Calculated properties

RbAuI3 in C2/m, on the r2SCAN+rVV10 structure; r²SCANh; calculated Eg (direct) 0.99 eV
elpasolite cesium sodium iron chloride; vdW-DF2; calculated Eg (direct) 0.77 eV [experiment: optical gap 2.1 eV (roughly, at room temperature, by optical absorption and photoluminescence, on a single crystal)]
fangite (Tl₃AsS₄), structure from r2SCAN with the rVV10 vdW correction; DD-RSH-CAM with spin-orbit coupling; calculated Eg (direct) 2.38 eV [experiment: band gap 1.8 eV]
paraelectric antimony sulfide iodide, structure from r2SCAN with the rVV10 vdW correction; B3LYP (remark: it relaxed far from the starting structure); calculated Eg (direct) 2.78 eV [experiment: smallest direct gap 1.88 eV (paraelectric, along c, 298 K, E parallel to c, absorption edge)]
tetragonal SrFe₂As₂ (Sr-122) in I4/mmm; HSE06 hybrid DFT; calculated Eg (direct) 0.72 eV
tetragonal CaC₂ (calcium acetylide) in I4/mmm; r2SCAN meta-GGA; calculated Eg (direct) 2.73 eV
CaMgSi in Pnma; HSEsol; calculated Eg (direct) 0.25 eV [experiment: band gap 0.26 eV (photoemission)]
beta-disodium disulfide in P6₃/mmc; BEEF-vdW; calculated Eg (direct) 1.34 eV
orthorhombic SiSe2 in Ibam, on the r2SCAN+rVV10 structure; QSGW with the vertex; calculated Eg (direct) 3.84 eV
cubic CdEr₂S₄ in Fd3̄m, based on the r2SCAN crystal structure; G₀W₀@HSE06 (remark: 4f levels left out); calculated Eg (direct) 2.96 eV [experiment: optical gap 1.8 eV (spinel, approximate, optical absorption)]
Cd12Ge17B8O58 in P-4, on the r2SCAN structure; LAK; calculated Eg (direct) 3.03 eV
cesium silver indium chloride double perovskite in Fm3̄m; HSE06 hybrid DFT; calculated Eg (direct) 2.58 eV